Computed values

At the GW (G0W0 from PBE) level, PbLaAlO4 (I4mm) shows a calculated energy gap of 4.3 eV. According to DFT (PBEsol), Ge7S2Se5 (R-3m) has a ΔE_f of -0.3 eV/atom. According to mBJ, ScGaO3 (P63/mmc) has a calculated direct gap E_g,dir of 5.241 eV. At the DFT (PBEsol) level, Mn6SiSnC2 (P4/mmm) (+2.4% biaxial strain in the (001) plane) shows a strain along the (001) plane normal of -1.159 %. At the HSE06@PBE level, ordered Ga0.75Al0.25N (Pm) shows a calculated direct gap E_g,dir of 3.744 eV. Measurements on Ga0.75Al0.25N (alloy, P63mc) find a band gap of 3.95 eV (film, 106 nm, 300 K, spectroscopic ellipsometry). According to DFT (PBE), SrBaTi2O6 (Fm-3m) has a ΔE_f of -3.1 eV/atom. At the DFT (LDA) level, Al7GaAs8 (Pm) shows an orientationally averaged effective hole mass (harmonic average) of 0.212 m_e. At the GW (G0W0 from PBE) level, MgZnF4 (Cmmm) (+1.5% shear strain between [010] and [001]) shows a calculated energy gap of 8.8 eV. At the DFT (PBE) level, Ni shows a DOS near E_F (about ±0.2 eV) of 1.682 states/eV per atom, a mean carrier speed at the Fermi energy of 2.784 10⁵ m/s, a spin polarisation in the vicinity of the Fermi level of -79.31 %, a Voigt–Reuss–Hill shear modulus of 92.98 GPa, an aggregate Young's modulus Y (VRH) of 240.8 GPa and a c11 of 271.6 GPa. Experiment gives it a shear modulus of 78 GPa (approximate value), a Young's modulus of 210 GPa (fcc) and a C11 of 247 GPa (fcc, 300 K). At the Stillinger-Weber (force field) level, ordered HgSe0.4Te0.6 (C2) (-1.5% biaxial strain in the (001) plane) shows an average volume per atom of 31 A^3/atom. At the MS2 level, Ge (Ia-3) (+3% biaxial strain in the (110) plane) shows a DOS near E_F (about ±0.2 eV) of 0.143 states/eV per atom. According to DFT (LDA), Fe2CoPd (Cmmm) has a net spin moment of 1.8 μB per atom. According to DFT (LDA), HfTiCN (R3m) has an average volume per atom of 11 A^3/atom. According to MS2, cubic Laves phase Mg2La has a ΔE_f of -0.1 eV/atom. At the GFN1-xTB (tight binding) level, wurtzite AlP (P6_3mc) shows a Voigt–Reuss–Hill shear modulus of 37.04 GPa, an aggregate Young's modulus Y (VRH) of 94.19 GPa, a c11 of 122.7 GPa, a c12 of 48.26 GPa, a c13 of 33.94 GPa and a c33 of 140.7 GPa. According to DFT (PBE), PdFeZn2 (P4/mmm) has an average volume per atom of 14 A^3/atom. According to GW (G0W0 from PBE), 4H-SnS2 (P6_3mc) has a calculated direct gap E_g,dir of 2.233 eV. Experiment gives SnS2 (CdI2 type (C6), P-3m1) a smallest direct gap of 2.88 eV (direct transition, optical absorption). According to PET-OMat-S (machine-learned potential), YNi3 (Pm-3m) has a bulk elastic modulus of 118 GPa. According to WC, PdAuSn8 (C222) (remark: doubtful) has a DOS near E_F (about ±0.2 eV) of 0.435 states/eV per atom. At the PET-OMat-S (machine-learned potential) level, WTi3Si3Ge (Pm) (+2.4% biaxial strain in the (001) plane) shows a strain energy of 11.39 meV/atom and an average in-plane stress (σ_xx + σ_yy)/2 (tensile > 0) of 4.424 GPa. At the DFT (PBEsol) level, ordered Sn0.75Ge0.25O2 (Cmmm) shows a length of lattice vector a of 6.613 Å, a lattice parameter b of 6.640 Å, a lattice parameter c of 6.277 Å, a crystallographic density D_x of 6.709 g/cm³, an average nearest-neighbor distance of 1.974 Å and a minimum first-shell coordination distance d_min of Sn of 2.033 Å. According to HSE03, a two-dimensional (2D) nanosheet of WSSe (-2% biaxial strain in its plane) (remark: doubtful) has an E_vac − E_VBM of 5.3 eV. According to DFT (LDA), NiHgAsBr (P3m1) has a ΔE_f of -0.2 eV/atom. At the DFT (r2SCAN) level, a two-dimensional (2D) nanosheet of InSbTe2Se shows an average nearest-neighbor distance of 2.901 Å, a height difference Δz between the highest and lowest atoms of 6.992 Å, a length of lattice vector a of 4.186 Å and a mean bond length between the In site and its 6 nearest neighbours of 2.925 Å.